Formula; Space group; System; Functional; Remark; Theoretical VBM–CBM gap [eV]; lab value
ordered Mg₀.₂Cd₀.₈Se; No. 160; -; HISS; -; 2.15; -
Fr₂MnI₂Cl₄; No. 139; biaxial ε_∥ = +1%, (001) plane; HSE06; -; 1.08; -
WVSiGe; No. 25; constrained to the WTiSiGe lattice; vdW-DF-cx; -; 0.00; -
BaPdO₃; No. 182; constrained to the CaPdO₃ lattice; B3PW91; -; 3.68; -
Mg₃PtPd₂; No. 123; -; HSE06; -; 0.00; -
Cu₂CdGeS₂Se₂; No. 42; biaxial ε_∥ = -3.6%, (001) plane; HSE06; -; 1.31; -
Sc4Se3SCl4; Fmm2; -; LAK; -; 1.99; -
NaInCl₄; No. 82; -; GW (G₀W₀@HSE06); -; 7.27; -
KAsS₂; No. 164; -; SCAN; -; 1.05; -
NbRh₂Hg; No. 139; biaxial ε_∥ = +2%, (001) plane; rVV10; -; 0.00; -
MgCN₂; No. 166; -; DD-RSH-CAM; -; 6.60; -
LaPtGe₃; No. 107; ε_[001] = -1.5%, uniaxial; r2SCAN; -; 0.00; -
moganite (SiO₂); No. 15; biaxial ε_∥ = +3%, (100) plane; HSE06; doubtful; 7.42; unstrained SiO2 (phase not stated): band gap = 9.0 eV (300 K)
In₂Al₂PAs₃; No. 115; biaxial ε_∥ = +2%, (110) plane; HSE06; -; 1.41; -
ZnCN₂; No. 119; -; HSE06; -; 4.22; ZnCN2 (I-42d): band gap = 4.32 eV (indirect gap)
Ga₂AlNP₂; No. 44; biaxial ε_∥ = -1%, (001) plane; revPBE0; -; 1.80; -
SrAl₄O₇; No. 15; biaxial ε_∥ = -1%, (001) plane; HSE06; -; 5.66; SrAl4O7 (C2/c): optical gap = 5.11 eV (powder, doped with 15% Dy3+, combustion synthesis, UV absorption)
monoclinic HfO₂; No. 14; +2.25% [001]/[010] shear strain; PBE0-1/3; -; 7.19; unstrained HfO2 (monoclinic, P21/c): band gap = 5.7 eV
In2PSb; R3m; -; N12; -; 0.00; -
ScGa₄AlSb₆; No. 156; -; HSE06; -; 0.93; -
BaMg₃O₄; No. 65; -; HSE06; -; 3.63; -
Mg2HgZn3Te6; P3m1; -; N12-SX; -; 1.37; -
Zn₃CdSSe₂Te; No. 1; -; HSE06; -; 2.08; -
Ti₂Au₃Ag; No. 99; -; PBEsol+SOC; -; 0.00; -
Mg₂CdZn₃Te₆; No. 156; -; PBEsol; -; 1.15; -
In₃Al₂GaSb₆; No. 157; biaxial ε_∥ = +1.5%, (0001) plane; HSE06; -; 0.65; -
ZrPd₂Ag; No. 139; -; HISS; -; 0.00; -
SrSF₆; No. 12; -; PBEsol; -; 3.97; -
ScBr2I; C2/m; -; HISS; -; 0.92; -
La₄RuAu; No. 65; -; vdW-DF; -; 0.00; -
In₄N₂PAs; No. 156; -; rev-vdW-DF2; -; 0.00; -
3R-MoSe₂; -; biaxial ε_∥ = +2.4%, (0001) plane; DD-RSH-CAM; -; 0.98; MoSe2 (R3m): optical gap = 1.54 eV (nanostructure, 1 layer, photoluminescence)